crystal, space group, case, experimental value, method, result
BSe (boron monoselenide), "R-3m, #166", biaxially strained by -0.8% in the (0001) plane, -, r²SCAN+D3(BJ), lattice constant a 3.226 Å; mean distance to the nearest neighbour 1.880 Å; shortest distance from B to its first shell of neighbours 1.680 Å; longest distance from B to its first shell of neighbours 1.680 Å; strain normal to the (0001) plane 0.304 %
PtSeTe, "P-3m1, #164", -0.75% [1-100] uniaxial strain, -, r²SCAN+D3(BJ), lattice constant a 3.883 Å; lattice constant c 10.27 Å; density 9.899 g/cm³; mean distance to the nearest neighbour 2.606 Å; shortest distance from Te to its first shell of neighbours 2.661 Å; longest distance from Te to its first shell of neighbours 2.665 Å
LiLa2TaO6, "P21/c, #14", -, "a = 5.621, b = 5.776 Å (powder X-ray diffraction, on the paper's own axes)", DFT (r2SCAN), lattice constant a 5.625 Å; lattice constant b 5.774 Å; lattice constant c 9.723 Å; density 7.214 g/cm³; mean distance to the nearest neighbour 2.084 Å; β of the conventional cell 125.0 °
In3Al3NP5, "P3m1, #156", -, -, DFT (r2SCAN), lattice constant a 3.916 Å; lattice constant c 19.26 Å; density 3.858 g/cm³; mean distance to the nearest neighbour 2.340 Å; shortest distance from N to its first shell of neighbours 2.169 Å; longest distance from N to its first shell of neighbours 2.332 Å
InGa5Sb6, "P3m1, #156", -, -, DFT (r2SCAN), lattice constant a 4.369 Å; lattice constant c 21.68 Å; density 5.530 g/cm³; mean distance to the nearest neighbour 2.675 Å
InSiTe3, P-31m, -2.4% uniaxial strain along [1-100], -, HSE06+D3, lattice constant a 6.936 Å; lattice constant c 7.332 Å; density 5.630 g/cm³; mean distance to the nearest neighbour 2.550 Å; shortest distance from In to its first shell of neighbours 2.964 Å; longest distance from In to its first shell of neighbours 3.014 Å
Zr2AgIn, "Pmm2, #25", -, -, DFT-PBEsol, lattice constant a 3.088 Å; lattice constant b 5.013 Å; lattice constant c 5.238 Å; density 8.297 g/cm³; mean distance to the nearest neighbour 3.003 Å
BiSbTe5, Cm, -3% uniaxial strain along [010], -, r²SCAN+D3(BJ), lattice constant a 15.40 Å; lattice constant b 4.073 Å; lattice constant c 9.373 Å; density 6.138 g/cm³; mean distance to the nearest neighbour 2.918 Å; shortest distance from Sb to its first shell of neighbours 2.851 Å